Simulation summary

In the lab, TiHfO4 (orthorhombic alpha-PbO2 type, disordered, Pbcn) shows a formation enthalpy of -2034 kJ/mol, or -3.513 eV/atom (powder, 298 K, oxide-melt solution calorimetry with tabulated oxide enthalpies). Calculations on TiHfO<sub>4</sub> (C2/m, monoclinic) with r2SCAN (remark: doubtful: it includes the strain energy of another functional's geometry) yield a ΔH<sub>f</sub> of -3.6 eV/atom.
Experimentally, PdSi (Pnma) has a formation enthalpy of -57.7 kJ/mol, or -0.299 eV/atom (298 K). With rev-vdW-DF2, we obtain for MnP-type PdSi (remark: doubtful: it includes the strain energy of another functional's geometry) a ΔH<sub>f</sub> of -0.5 eV/atom.
With PBEsol, we obtain for SnSiGeN4 (Pm) a ΔH<sub>f</sub> of -0.3 eV/atom.
With PET-OMAD-S+D3(BJ) (machine-learned potential), we obtain for a sheet of BiSbSeTe<sub>2</sub> (R3m, rhombohedral) (1 monolayer) a ΔH<sub>f</sub> of -0.1 eV/atom.
Calculations on VTiSi<sub>4</sub> (P2<sub>1</sub>/m, monoclinic) with PBEsol yield a ΔH<sub>f</sub> of -0.5 eV/atom.
Calculations on BiLi<sub>5</sub> (R32, rhombohedral) with vdW-DF-cx (remark: doubtful: it includes the strain energy of another functional's geometry) yield a ΔH<sub>f</sub> of -0.3 eV/atom.
Calculations on CdMgSe<sub>2</sub> (P3m1, trigonal) with PET-OMat-S+D3(BJ) (machine-learned potential) yield a ΔH<sub>f</sub> of -0.9 eV/atom.
With PET-OMAD-S+D3(BJ) (machine-learned potential), we obtain for Cd<sub>5</sub>SSe<sub>2</sub>Te<sub>2</sub> (R3m, rhombohedral) a ΔH<sub>f</sub> of -0.4 eV/atom.
Calculations on Sb<sub>4</sub>SeTe<sub>5</sub> (C2/m, monoclinic) with rev-vdW-DF2 yield a ΔH<sub>f</sub> of -0.2 eV/atom.
With PBE+D3(BJ), we obtain for ReMo<sub>2</sub>S<sub>3</sub>Se<sub>3</sub> (Cm, monoclinic) a ΔH<sub>f</sub> of -0.7 eV/atom.
Calculations on Pb<sub>3</sub>SnCs<sub>4</sub>Cl<sub>12</sub> (Im-3m, cubic) with MACE-MPA-0 (machine-learned potential) yield a ΔH<sub>f</sub> of -1.6 eV/atom.
Calculations on Nb<sub>3</sub>SrBa<sub>2</sub>O<sub>9</sub> (P-3m1, trigonal) with MACE-MPA-0 (machine-learned potential) yield a ΔH<sub>f</sub> of -2.9 eV/atom.
Calculations on Ga<sub>4</sub>SbP<sub>3</sub> (P-43m, cubic) with WC yield a ΔH<sub>f</sub> of -0.3 eV/atom.
With PBE, we obtain for Suzuki phase CdNa<sub>6</sub>Cl<sub>8</sub> a ΔH<sub>f</sub> of -1.7 eV/atom.
With PBEsol, we obtain for PbFCl-type ZrOS a ΔH<sub>f</sub> of -2.6 eV/atom.
Calculations on MoNaSO (R3m, rhombohedral) with r2SCAN+rVV10 (remark: doubtful: it includes the strain energy of another functional's geometry) yield a ΔH<sub>f</sub> of -1.3 eV/atom.
Calculations on GeTiO3 (R-3) with rev-vdW-DF2 yield a ΔH<sub>f</sub> of -2.5 eV/atom.
Calculations on Rb<sub>4</sub>ClF<sub>3</sub> (Pm-3m, cubic) with PBEsol yield a ΔH<sub>f</sub> of -2.4 eV/atom.
With r2SCAN, we obtain for InAl<sub>2</sub>Ga<sub>3</sub>N<sub>6</sub> (P31m, trigonal) a ΔH<sub>f</sub> of -0.9 eV/atom.
With SevenNet-l3i5 (machine-learned potential), we obtain for In<sub>5</sub>Sb<sub>4</sub>Bi (R3m, rhombohedral) a ΔH<sub>f</sub> of -0.1 eV/atom.
With PET-OMAD-S+D3(BJ) (machine-learned potential), we obtain for AsPI<sub>6</sub> (R3, rhombohedral) a ΔH<sub>f</sub> of -0.5 eV/atom.
Calculations on Co<sub>6</sub>FeMnSi<sub>8</sub> (R3, rhombohedral) with PET-OMat-S (machine-learned potential) yield a ΔH<sub>f</sub> of -0.6 eV/atom.
Calculations on Ga<sub>3</sub>AsN<sub>2</sub> (Cmc2<sub>1</sub>, orthorhombic) with r2SCAN+rVV10 (remark: doubtful: it includes the strain energy of another functional's geometry) yield a ΔH<sub>f</sub> of -0.5 eV/atom.
With PBE+D4, we obtain for a sheet of GaInSeS (remark: doubtful: it includes the strain energy of another functional's geometry) a ΔH<sub>f</sub> of -0.5 eV/atom.
In the lab, MgSiO3 (R-3) shows a formation enthalpy of -1490 kJ/mol (ilmenite, 298 K). With PBE, we obtain for MgSiO<sub>3</sub> ilmenite a ΔH<sub>f</sub> of -2.7 eV/atom.
Calculations on InAl<sub>3</sub>AsBi<sub>3</sub> (Cm, monoclinic) with LDA (remark: doubtful: it includes the strain energy of another functional's geometry) yield a ΔH<sub>f</sub> of -0.1 eV/atom.
With PBEsol, we obtain for Ga4Sc3AlO12 (P1) a ΔH<sub>f</sub> of -2.6 eV/atom.
With PBE+D3(BJ), we obtain for In<sub>7</sub>AlTe<sub>2</sub>Se<sub>3</sub>S<sub>3</sub> (P3m1, trigonal) a ΔH<sub>f</sub> of -0.5 eV/atom.
With r2SCAN, we obtain for VNbTi<sub>2</sub>Si<sub>8</sub> (Pmm2, orthorhombic) a ΔH<sub>f</sub> of -0.4 eV/atom.
Calculations on Hf3Si3N8 (R3) with PET-OMat-S (machine-learned potential) yield a ΔH<sub>f</sub> of -1.2 eV/atom.
With LDA, we obtain for FeMn (Pm-3m) a ΔH<sub>f</sub> of 0.1 eV/atom.
Calculations on a sheet of NbTa<sub>3</sub>S<sub>8</sub> (P-3m1, trigonal) (1 monolayer) with r2SCAN+D3(BJ) yield a ΔH<sub>f</sub> of -1.2 eV/atom.